First-principles data

[GW (G0W0 from PBE)] Ga3AlO6 (space group R3, No. 146): calculated smallest valence-to-conduction band gap at the same k-point = 5.543 eV; vs experiment: Al0.5Ga1.5O3 (alloy, monoclinic beta, C2/m): band gap = 5.15 eV (film, XPS energy loss onset)
[optB88-vdW] K2PtH4 (space group I4/mmm, No. 139): calculated smallest valence-to-conduction band gap at the same k-point = 2.620 eV
[LAK] HfTi3O8 (space group P2/m, No. 10): calculated smallest valence-to-conduction band gap at the same k-point = 2.519 eV
[HSE06@PBE] Li4SrSe2I2 (space group P4/mmm, No. 123), +1.5% [001]/[100] shear strain: calculated smallest valence-to-conduction band gap at the same k-point = 3.091 eV
[PBE0] SbGaS2Te (space group Imm2), at 3 GPa: calculated smallest valence-to-conduction band gap at the same k-point = 1.034 eV
[PW91] GaAlAs2 (space group Cm, No. 8), uniaxially strained by +1.6% along [100]: calculated smallest valence-to-conduction band gap at the same k-point = 1.011 eV
[DFT-HSE06] TlRbSn2I6 (space group P4/mmm, No. 123), same cell size and shape as CsRbSn2I6: calculated smallest valence-to-conduction band gap at the same k-point = 1.023 eV
[DFT (LDA)] orthorhombic barium titanium oxide, uniaxially strained by +4.5% along [100]: calculated smallest valence-to-conduction band gap at the same k-point = 2.399 eV; vs experiment: unstrained BaTiO3 (P4mm): smallest direct gap = 3.05 eV (298 K, optical absorption)
[HSE06@PBE] InAl5P6 (space group Cm, No. 8), uniaxially strained by -2% along [010]: calculated smallest valence-to-conduction band gap at the same k-point = 2.671 eV
[GW (G0W0 from PBE)] ZrSSe (space group P3m1, No. 156): calculated smallest valence-to-conduction band gap at the same k-point = 2.070 eV
[HSEsol] TiHf2O6 (space group C222), +1.2% shear strain between [100] and [010]: calculated smallest valence-to-conduction band gap at the same k-point = 6.122 eV
[DFT-PBE] orthorhombic CsPbBr3 (space group Pnma): calculated smallest valence-to-conduction band gap at the same k-point = 2.124 eV
[DFT-PBEsol] Cu2GaAlO4 (space group P-3m1): calculated smallest valence-to-conduction band gap at the same k-point = 2.115 eV
[DFT-PBE] SnGeSb4Te8 (space group Cm, No. 8) (remark: doubtful: the gap is so narrow that the bands may be crossed or inverted): calculated smallest valence-to-conduction band gap at the same k-point = 0.114 eV
[revTPSS] Zn4Hg2SeSTe4 (space group C2, No. 5), same cell size and shape as Cd4Hg2SeSTe4 (remark: doubtful: the gap is so narrow that the bands may be crossed or inverted): calculated smallest valence-to-conduction band gap at the same k-point = 0.109 eV
[HSE06@PBE] AlBN2 (space group Cm, No. 8), biaxial ε∥ = +1.6%, (100) plane: calculated smallest valence-to-conduction band gap at the same k-point = 4.595 eV
[DFT-r2SCAN] SnGeS2Se2, free-standing 2D crystal: calculated smallest valence-to-conduction band gap at the same k-point = 0.781 eV
[DFT-PBE] CuGaSSe (space group Cc, No. 9), biaxial ε∥ = -2.4%, (100) plane: calculated smallest valence-to-conduction band gap at the same k-point = 0.434 eV; vs experiment: unstrained CuGaSSe (I-42d): band gap = 2.08 eV (experimental value quoted from Samanta)
[rev-vdW-DF2] Sr3HfZr2O9 (space group P4/mmm), -1% uniaxial strain along [001]: calculated smallest valence-to-conduction band gap at the same k-point = 3.691 eV
[HSE06@PBE] Cd3ZnS4 (space group P-43m), +3% shear strain between [001] and [110]: calculated smallest valence-to-conduction band gap at the same k-point = 2.250 eV
[DFT-PBEsol] GeScSbSe4 (space group I-4m2, No. 119) (remark: doubtful: the gap is so narrow that the bands may be crossed or inverted): calculated smallest valence-to-conduction band gap at the same k-point = 0.113 eV
[HSE06@PBE] WSSe (space group Cm, No. 8), uniaxially strained by +3% along [010]: calculated smallest valence-to-conduction band gap at the same k-point = 1.958 eV; vs experiment: WSSe (alloy, P63/mmc): optical gap = 1.77 eV (1 layer, micro-photoluminescence peak)
[PBE0] La2ScAlO6 (space group R-3), +1.6% biaxial strain in the (0001) plane: calculated smallest valence-to-conduction band gap at the same k-point = 6.761 eV
[DFT-r2SCAN] GeSiN2O (space group Cm, No. 8): calculated smallest valence-to-conduction band gap at the same k-point = 3.968 eV
[GLLB-SC] BiCl3, sheet, -1.2% biaxial strain in its plane: calculated smallest valence-to-conduction band gap at the same k-point = 5.730 eV
[HSE06@PBE] Rh2O3 (space group R-3c), +1.5% biaxial strain in the (10-10) plane: calculated smallest valence-to-conduction band gap at the same k-point = 2.073 eV; vs experiment: unstrained Rh2O3 (III, Pbca): band gap = 1.2 eV
[PBE0@PBE] PbSrHf2O6 (space group Fm-3m): calculated smallest valence-to-conduction band gap at the same k-point = 5.411 eV
[DFT-r2SCAN] ZrCoP (space group F-43m): calculated smallest valence-to-conduction band gap at the same k-point = 2.252 eV
[DFT-PBE] zinc-blende boron phosphide (space group F-43m, No. 216): calculated smallest valence-to-conduction band gap at the same k-point = 3.424 eV; vs experiment: BP (F-43m): smallest direct gap = 4.25 eV (film, photo- and electroreflectance)
[DFT-HSE06] orthorhombic calcium metagermanate perovskite: calculated smallest valence-to-conduction band gap at the same k-point = 3.894 eV
[HSE06@PBE] wurtzite ZnSe (space group P63mc): calculated smallest valence-to-conduction band gap at the same k-point = 2.409 eV; vs experiment: band gap = 2.79 eV (single crystal, 295 K, photoconductivity maximum)
[DFT-r2SCAN] MgZnHf2O6 (space group R3, No. 146): calculated smallest valence-to-conduction band gap at the same k-point = 5.237 eV